Crystal; Symmetry; System; Method; Remark; Result; observed
ScN; P-6m2; -; HSEsol; -; calculated bandgap energy 0.8 eV; ScN (Fm-3m): band gap = 0.9 eV
Zr2SeTe3; P3m1; P3m1 order with 20% unlike pairs; PBE+D3(BJ); -; calculated bandgap energy 0.0 eV; -
SnGeTe2; P4/mmm; +2% biaxial strain in the (100) plane; RPBE; -; calculated bandgap energy 0.0 eV; -
Si7Ge; Cm; -; HSE06@PBE; -; calculated bandgap energy 0.9 eV; -
Co2C; Pnnm; +4.5% shear strain between [001] and [010]; WC; -; DOS within ~0.2 eV of EF 0.940 states/eV per atom; -
Mn2PdZn; P4/mmm; +0.5% biaxial strain in the (001) plane; PET-OMat-S (machine-learned potential); -; "energy difference ΔE with respect to the unstrained lattice 0.226 meV/atom; mean in-plane stress (negative in compression) 0.508 GPa"; -
Ba2RuNbO6; P4/mmm; +0.8% biaxial strain in the (110) plane; MACE-MPA-0 (machine-learned potential); -; average volume per atom 14 Å³/atom; -
L12 TaRh3; -; -; MACE-MPA-0 (machine-learned potential); -; "isotropic shear modulus μ (Hill approximation) 151.0 GPa; aggregate Young's modulus Y (VRH) 384.6 GPa; elastic modulus C11 442.1 GPa; elastic modulus C12 203.2 GPa; elastic modulus C44 176.7 GPa; isotropic Poisson ratio (VRH) 0.273"; -
Cd6HgTe7; R3m; +3% uniaxial strain along [0001]; Stillinger-Weber (force field); -; "energy difference ΔE with respect to the unstrained lattice 5.419 meV/atom; applied uniaxial stress (σ > 0 for tension) 1.722 GPa"; -
rock-salt AgBr; Fm-3m; -; r²SCAN; -; average volume per atom 24 Å³/atom; volume = 24.07 Å³/atom (diffraction)
Zn4Se2STe; Pm; +0.75% biaxial strain in the (010) plane; PBE+D4; -; hole effective mass mh* harmonically averaged over directions 0.239 m_0; -
Cr3Mn3Zn2C2; P4mm; -; PBEsol; doubtful; formation energy per atom 0.0 eV atom⁻¹; -